{"compound": "Ti5SiN8", "space_group": "F-43m", "method": "r²SCAN", "lattice constant a [Å]": 8.354, "density [g/cm³]": 4.324, "mean distance to the nearest neighbour [Å]": 1.907, "shortest distance from Ti to its first shell of neighbours [Å]": 1.924, "longest distance from Ti to its first shell of neighbours [Å]": 2.096}
{"compound": "PbSi2Ge3", "space_group": "Cm", "system": "+2.25% biaxial strain in the (100) plane", "method": "PBEsol", "lattice constant a [Å]": 17.63, "lattice constant b [Å]": 4.145, "lattice constant c [Å]": 8.410, "density [g/cm³]": 5.364, "mean distance to the nearest neighbour [Å]": 2.463, "shortest distance from Pb to its first shell of neighbours [Å]": 2.655}
{"compound": "Er1 La15 Ni13", "space_group": "#38", "method": "PBE", "lattice constant a [Å]": 10.62, "lattice constant b [Å]": 16.11, "lattice constant c [Å]": 7.807}
{"compound": "Li2Be2CTe", "space_group": "P4mm", "method": "PBE", "lattice constant a [Å]": 3.375, "lattice constant c [Å]": 6.913, "density [g/cm³]": 3.618, "mean distance to the nearest neighbour [Å]": 2.136, "shortest distance from C to its first shell of neighbours [Å]": 1.780, "longest distance from C to its first shell of neighbours [Å]": 1.780}
{"compound": "Mg2 O3 Zn1", "space_group": "#164", "system": "under biaxial strain of -1% in the (0001) plane", "method": "LDA", "lattice constant a [Å]": 2.933, "lattice constant c [Å]": 7.263, "density [g/cm³]": 4.970, "mean distance to the nearest neighbour [Å]": 2.072, "shortest distance from O to its first shell of neighbours [Å]": 2.062, "longest distance from O to its first shell of neighbours [Å]": 2.105}
{"compound": "O6 Ti1 Zr2", "space_group": "#71", "system": "under an applied pressure of 2.5 GPa", "method": "LDA", "lattice constant a [Å]": 3.506, "lattice constant b [Å]": 4.930, "lattice constant c [Å]": 10.39, "density [g/cm³]": 6.036, "mean distance to the nearest neighbour [Å]": 2.093, "shortest distance from Ti to its first shell of neighbours [Å]": 2.067}
{"compound": "α-RbAlF4", "space_group": "#127", "measured": "a = 5.138, c = 6.291 Å (diffraction)", "method": "PBE", "lattice constant a [Å]": 5.215, "lattice constant c [Å]": 6.415, "density [g/cm³]": 3.587, "mean distance to the nearest neighbour [Å]": 2.008}
{"compound": "η-AuSn4", "space_group": "Ccce", "system": "-1.5% biaxial strain in the (001) plane", "measured": "AuSn4 (Ccce): a = 6.547, b = 11.757, c = 6.496 Å (X-ray diffraction, on the paper's own axes); unstrained AuSn4 (η, PtSn4 type, Aea2): density 9.2 g/cm³", "method": "PBEsol", "lattice constant a [Å]": 6.450, "lattice constant b [Å]": 11.56, "lattice constant c [Å]": 6.531, "density [g/cm³]": 9.165, "mean distance to the nearest neighbour [Å]": 2.847, "shortest distance from Sn to its first shell of neighbours [Å]": 2.847}
{"compound": "La1 Lu1 Nb1 O8 Ta1", "space_group": "#3", "method": "r²SCAN", "lattice constant a [Å]": 5.178, "lattice constant b [Å]": 5.583, "lattice constant c [Å]": 5.371, "density [g/cm³]": 7.699, "mean distance to the nearest neighbour [Å]": 1.985, "β of the conventional cell [°]": 96.12}
{"compound": "Al1 La6 Mg1", "space_group": "#123", "system": "+1% uniaxial strain parallel to [001]", "method": "PBEsol", "lattice constant a [Å]": 4.936, "lattice constant c [Å]": 9.997, "density [g/cm³]": 6.031, "mean distance to the nearest neighbour [Å]": 3.460, "shortest distance from Mg to its first shell of neighbours [Å]": 3.490, "longest distance from Mg to its first shell of neighbours [Å]": 3.576}
{"compound": "As1 Au1 Cl1 Tl1", "space_group": "#156", "system": "under an applied pressure of 4 GPa", "method": "rev-vdW-DF2", "lattice constant a [Å]": 4.224, "lattice constant c [Å]": 6.937, "density [g/cm³]": 7.928, "mean distance to the nearest neighbour [Å]": 2.645, "shortest distance from Cl to its first shell of neighbours [Å]": 2.830, "longest distance from Cl to its first shell of neighbours [Å]": 2.830}
{"compound": "Al1 Ga1 O3", "space_group": "#155", "system": "under biaxial strain of +1.5% in the (0001) plane", "method": "PBEsol", "lattice constant a [Å]": 4.967, "lattice constant c [Å]": 13.11, "density [g/cm³]": 5.148, "mean distance to the nearest neighbour [Å]": 1.913, "shortest distance from Al to its first shell of neighbours [Å]": 1.889, "longest distance from Al to its first shell of neighbours [Å]": 1.993}